Calculated properties

LaCuGe [P-6m2], +1.5% biaxial strain in the (0001) plane by HSE06 => electronic density of states near the Fermi level (within about 0.2 eV) 0.400 states/eV per atom, mean carrier speed at the Fermi energy 2.839 10⁵ m/s, E_strained − E_unstrained 5.629 meV per atom, direction-averaged in-plane stress σ_ip (positive for tension) 2.657 GPa
RhNi7 [Fm-3m], -0.8% biaxial strain in the (001) plane by HSE06 => total magnetic moment per atom 0.90 Bohr magnetons per atom
GaAl4B3As8 [Cm] by r²SCAN => effective mass of electrons 0.16 m0
P [Pa-3], at 3 GPa by rev-vdW-DF2 => V/N 14.2 Å3/atom [measured: P (Cmce) at ambient pressure: volume = 19.03 Å³/atom (293 K, diffraction)]
Pb3Ni2O5 [Cmmm] by r²SCAN => V/N 14.6 Å3/atom
CaCuZnGe2 [I-4m2] by r2SCAN+SOC => calculated energy gap 0.00 eV
Ti2SnPtS8 [P3m1], -2.4% biaxial strain in the (0001) plane, other dimensions held by HSE06 => calculated energy gap 0.81 eV
Ag3BiSe4 [P-43m] by PBEsol => electronic density of states near the Fermi level (within about 0.2 eV) 0.601 states/eV per atom, VRH shear modulus G 8.54 GPa, VRH Young's modulus 24.35 GPa, elastic stiffness constant C11 60.90 GPa, elastic stiffness constant C12 51.45 GPa, elastic stiffness constant C44 12.68 GPa
Zn3STe2 [Imm2] by HSE06 (remark: doubtful: it includes the strain energy of another functional's geometry) => ΔE_f -0.68 eV atom⁻¹
CaInSn [P63/mmc], at 0.5 GPa by LDA => calculated energy gap 0.00 eV
MnPbTeO6 [P312] by PBEsol+DMFT (remark: not the ground state) => calculated energy gap 1.81 eV
Hf2NbS5Te [Cm], -1.5% uniaxial strain along [100] by HSE06+D3(BJ) => calculated energy gap 0.00 eV
Hf3ScP2 [P-4m2] by HSE06 => calculated energy gap 0.00 eV
Al5BNP3As2 [Pm] by HSE06 => calculated energy gap 0.62 eV
Hf2NbS3Te3 [P3m1] by r2SCAN+D3(BJ) => electronic density of states near the Fermi level (within about 0.2 eV) 0.473 states/eV per atom
InNbO4 [P21212] by r²SCAN => V/N 12.1 Å3/atom [measured: InNbO4 (P2/c): volume = 11.96 Å³/atom (diffraction)]
SrAu4Sn [F-43m], on the lattice of CaAu4Sn by r²SCAN => mean distance to the closest neighbouring atom 2.958 Å, average distance from the Sr site to its 16 nearest neighbors 3.319 Å
NbSe2Cl2, two-dimensional structure, +2% uniaxial strain in its plane, at right angles to a shortest lattice vector, other dimensions held by HSE06 => calculated E_g (direct) 2.107 eV, hole effective mass (harmonic mean over directions) 7.612 m0, E_strained − E_unstrained 2.631 meV per atom, in-plane uniaxial stress (+ tensile, − compressive) 1.288 N/m
Ca2ZrO2Se2 [I4/mmm] by PBEsol => elastic stiffness constant C13 30.06 GPa, elastic stiffness constant C33 105.4 GPa, elastic stiffness constant C44 37.74 GPa, Poisson's ratio ν_H in the Hill approximation 0.233, v_L (polycrystal) 5.856 km/s, speed of sound (shear waves, polycrystal) 3.457 km/s
ZrSnSSe3 [Cm], -0.8% biaxial strain in the (100) plane by HSE06+D3(BJ) (remark: doubtful) => calculated E_g (direct) 0.757 eV
Cu4ZnAl [P-1] by r²SCAN => ΔE_f -0.14 eV atom⁻¹
HfZrTaTe6 [Cm] by rVV10 => lowest ω_opt(Γ) (< 0 if imaginary) 46.52 cm^-1
Nb4Ga3Al [Pmm2] by r²SCAN => V/N 16.5 Å3/atom
InGa3BAs5 [R3m] by PET-MAD-S 1.6 (machine-learned potential) => V/N 22.0 Å3/atom